DFT results

[r2SCAN+rVV10 and r2SCAN] CuAu-ordered InCuTe2: mean ε∞ = 11.84 [experimental value: InCuTe2 (I-42d): electronic permittivity = 9.3]
[DFT-r2SCAN] monoclinic ZrO2 [P21/c]: mean ε∞ = 4.90, orientationally averaged static dielectric constant ε(0) = 19.8, average polar optical phonon (POP) energy = 84 meV, average phonon energy ⟨ħω⟩ = 47 meV [experimental value: static permittivity = 25 (monoclinic); ZrO2 (phase not stated): electronic permittivity = 4.8 (from refractive index squared)]
[DFT-r2SCAN] SnO [Pmn21]: mean ε∞ = 6.30, orientationally averaged static dielectric constant ε(0) = 11.6, average polar optical phonon (POP) energy = 57 meV, average phonon energy ⟨ħω⟩ = 32 meV [experimental value: SnO (tP4, P4/nmm): static permittivity = 9.72]
[DFT-r2SCAN] hibonite (Al12CaO19): mean ε∞ = 3.08
[r2SCAN+rVV10 and r2SCAN] MoCu2Te4 [I-42m, tetragonal]: mean ε∞ = 12.26
[DFT-r2SCAN] Ti3PbO7 [P21/m, monoclinic]: mean ε∞ = 5.90, orientationally averaged static dielectric constant ε(0) = 43.3, average polar optical phonon (POP) energy = 77 meV, average phonon energy ⟨ħω⟩ = 45 meV
[r2SCAN+rVV10 and r2SCAN] Sb2AsS2 [C2/m]: mean ε∞ = 14.55
[DFT-r2SCAN] BiInSe3 [R3m]: mean ε∞ = 12.00, orientationally averaged static dielectric constant ε(0) = 38.3, average polar optical phonon (POP) energy = 19 meV, average phonon energy ⟨ħω⟩ = 14 meV
[r2SCAN+rVV10 and r2SCAN] AgZnGaTe3 [Cm]: mean ε∞ = 9.46
[r2SCAN+rVV10 and r2SCAN] stannite-type ZnCu2SiTe4: mean ε∞ = 11.13
[r2SCAN+rVV10 and r2SCAN] BiZnSr2Sb [Cmc21, orthorhombic]: mean ε∞ = 11.78
[r2SCAN+rVV10 and r2SCAN] chalcopyrite AlAgTe2: mean ε∞ = 7.62
[DFT-r2SCAN] cubic MoLiCsO4: mean ε∞ = 2.46 [experimental value: electronic permittivity = 2.47 (from refractive indices by prism coupling, on a single crystal)]
[DFT-r2SCAN] SnTaP3O12 [R3c, rhombohedral]: mean ε∞ = 2.85
[DFT-r2SCAN] Cs3As5O9 [P31m, trigonal]: mean ε∞ = 2.90
[DFT-r2SCAN] TaAgF6 [P42/mcm, tetragonal]: mean ε∞ = 2.47